DFT results

Task: estimate the SevenNet-0 (machine-learned potential) result for Ge2NbNi2Zr [#31].
Answer: Hill-averaged shear modulus GH 41.06 GPa, VRH Young's modulus 113.8 GPa, Poisson's ratio νH in the Hill approximation 0.386, longitudinal wave velocity of the polycrystalline aggregate 5.211 km s⁻¹, speed of sound (shear waves, polycrystal) 2.243 km s⁻¹ and Debye temperature derived from elastic moduli 304.9 K

Task: estimate the r2SCAN+D3(BJ) result for C6H8N2O2 [#14] (under an applied pressure of 6 GPa).
Answer: unit cell dimension a 3.525 Å, lattice parameter b 8.513 Å, lattice constant c 8.385 Å, calculated density 1.871 g/cm3, mean nearest-neighbour distance 1.158 Å and shortest C–neighbor distance in the first coordination shell 1.080 Å
Measurements on C6H8N2O2 (P21/c) find a = 3.997, b = 8.918, c = 8.925 Å (single crystal, 173 K, single-crystal X-ray diffraction, on the paper's own axes).

Task: estimate the evGW0@PBEsol result for C8H4N2Se2 [P21/c] (on the lattice of C8H4N2S2).
Answer: calculated band gap 4.8 eV

Task: estimate the MACE-MPA-0 (machine-learned potential) result for Ge2O6Zr [#162].
Answer: ΔEf -2.4 eV per atom

Q: What does BLYP give for PuTe [Pm-3m]?
A: The ΔEf is -1.1 eV per atom.

Task: estimate the DFT-HSE06 result for Ag2Al4Cu [#160] ((0001) biaxial strain, ε∥ = -3%, ε⊥ = 0).
Answer: E(ε) − E(0) 20.89 meV/atom and average in-plane stress (tensile positive) -7.571 GPa

Task: estimate the EAM (force field) result for Al2CuNi2Pt [#38].
Answer: lowest ω_opt(Γ) (< 0 if imaginary) 105.0 1/cm

Task: estimate the PET-OMat-S (machine-learned potential) result for Pd2Sc [#227].
Answer: volume 18 A^3/atom